{"formula": "ordered Cd₀.₅Zn₀.₅Se", "sg": "R3m, #160", "xc": "PET-MAD-S 1.6 (machine-learned potential)", "volume [Å³/atom]": 25.7}
{"formula": "antiperovskite Ti₃AlC", "case": "external pressure of 2 GPa", "xc": "PBEsol", "volume [Å³/atom]": 14.0}
{"formula": "MgZnGe₂O₆", "sg": "R3, #146", "case": "+0.8% [0001] uniaxial strain", "xc": "SevenNet-0 (machine-learned potential)", "volume [Å³/atom]": 10.3}
{"formula": "zinc-blende CdS", "sg": "F4̄3m, #216", "measured": "volume = 24.81 Å³/atom (diffraction)", "xc": "r2SCAN", "volume [Å³/atom]": 25.3}
{"formula": "AgInTe₂", "sg": "I4̄2d, #122", "measured": "volume = 33.02 Å³/atom (diffraction)", "xc": "PBE+D3", "volume [Å³/atom]": 34.0}
{"formula": "chalcopyrite CuGaS2", "sg": "I-42d", "measured": "volume = 18.72 Å³/atom (diffraction)", "xc": "AM05", "volume [Å³/atom]": 18.4}
{"formula": "ordered W₀.₂Mo₀.₈", "sg": "Fmmm, #69", "xc": "EAM (force field)", "volume [Å³/atom]": 15.7}
{"formula": "Mg₂Zn", "sg": "P6̄2m, #189", "xc": "MACE-MPA-0 (machine-learned potential)", "volume [Å³/atom]": 19.9}
{"formula": "LiBiS₃", "sg": "R3̄c, #167", "xc": "PBEsol", "remark": "doubtful: it relaxed to a cell whose proportions differ from the given one's by over 8%", "volume [Å³/atom]": 21.9}
{"formula": "TiGeO₄", "sg": "Cmmm, #65", "case": "+0.8% isotropic strain within the (001) plane", "xc": "PET-OMat-S+D3(BJ) (machine-learned potential)", "volume [Å³/atom]": 10.2}
{"formula": "Ca₃Ag₃PAs₂", "sg": "P6̄, #174", "xc": "LDA", "volume [Å³/atom]": 19.6}
{"formula": "ordered Hf₀.₅Zr₀.₅O₂", "sg": "Pmmn, #59", "case": "-0.75% isotropic strain within the (001) plane", "xc": "PET-OMAD-S (machine-learned potential)", "volume [Å³/atom]": 10.8}
{"formula": "CdAs₂O₆", "sg": "P3̄1m, #162", "case": "-1.5% isotropic strain within the (0001) plane", "measured": "unstrained CdAs2O6 (P-31m): volume = 10.91 Å³/atom (293 K, diffraction)", "xc": "PBEsol", "volume [Å³/atom]": 11.0}
{"formula": "NbMoO₅", "sg": "I4mm, #107", "case": "external pressure of 5 GPa", "xc": "optB88-vdW", "volume [Å³/atom]": 17.9}
{"formula": "ordered Sn₀.₂₅Si₀.₇₅O₂", "sg": "P2/m, #10", "case": "+1.5% [001] uniaxial strain", "xc": "r2SCAN", "volume [Å³/atom]": 8.9}
{"formula": "LaCrGe₃", "sg": "P6₃/mmc, #194", "case": "ferromagnetic (0001) planes stacked antiferromagnetically", "measured": "LaCrGe3 (P63/mmc): volume = 19.20 Å³/atom (295 K, diffraction)", "xc": "PBE", "volume [Å³/atom]": 19.5}
{"formula": "TiN", "measured": "volume = 9.49 Å³/atom (diffraction)", "xc": "r2SCAN+rVV10", "volume [Å³/atom]": 9.5}
{"formula": "In₂GaAlO₆", "sg": "Cm, #8", "case": "+1% isotropic strain within the (001) plane", "xc": "MACE-MPA-0 (machine-learned potential)", "volume [Å³/atom]": 12.4}
{"formula": "TiNbMo2", "sg": "C2/m", "xc": "PET-OMat-S (machine-learned potential)", "volume [Å³/atom]": 16.5}
{"formula": "Ta₃Mo₄", "sg": "C2/m, #12", "xc": "r2SCAN", "volume [Å³/atom]": 16.6}
{"formula": "HfZrTiS₆", "sg": "P3m1, #156", "xc": "PBEsol", "volume [Å³/atom]": 17.5}
{"formula": "TiPdAlAs", "sg": "Pmn21", "case": "+0.8% uniaxial strain along [010]", "xc": "PET-MAD-S 1.6 (machine-learned potential)", "volume [Å³/atom]": 17.1}
{"formula": "NbTiN₂", "sg": "P4/mmm, #123", "case": "+2% isotropic strain within the (100) plane", "xc": "PBEsol", "volume [Å³/atom]": 10.2}
{"formula": "GeZrO3", "sg": "I4/m", "xc": "rev-vdW-DF2", "volume [Å³/atom]": 16.0}
{"formula": "Nb", "measured": "volume = 17.98 Å³/atom (diffraction)", "xc": "PBEsol", "volume [Å³/atom]": 17.5}
{"formula": "NbOs2", "sg": "Fd-3m", "xc": "PBEsol", "volume [Å³/atom]": 15.7}
{"formula": "Hf₂CrN₃", "sg": "P3̄m1, #164", "case": "+3% isotropic strain within the (0001) plane", "xc": "PBE+rVV10L", "volume [Å³/atom]": 10.9}
{"formula": "Si₂CO₆", "sg": "C222, #21", "xc": "PBE", "volume [Å³/atom]": 11.8}
{"formula": "ordered Mg₀.₅Zn₀.₅O", "sg": "P4̄m2, #115", "case": "-1.2% isotropic strain within the (001) plane", "xc": "PBEsol", "volume [Å³/atom]": 11.8}
{"formula": "HfMoN₂", "sg": "P6̄m2, #187", "case": "external pressure of 15 GPa", "xc": "r2SCAN", "volume [Å³/atom]": 10.4}
{"formula": "Au₂PbP₂", "sg": "Cmcm, #63", "case": "-0.75% isotropic strain within the (010) plane", "measured": "unstrained Au2PbP2 (Cmcm): volume = 20.64 Å³/atom (diffraction)", "xc": "PET-OMat-S (machine-learned potential)", "volume [Å³/atom]": 21.4}
{"formula": "HfGeO4", "sg": "P-421m", "measured": "HfGeO4 (I41/a): volume = 10.34 Å³/atom (diffraction)", "xc": "AM05", "volume [Å³/atom]": 11.1}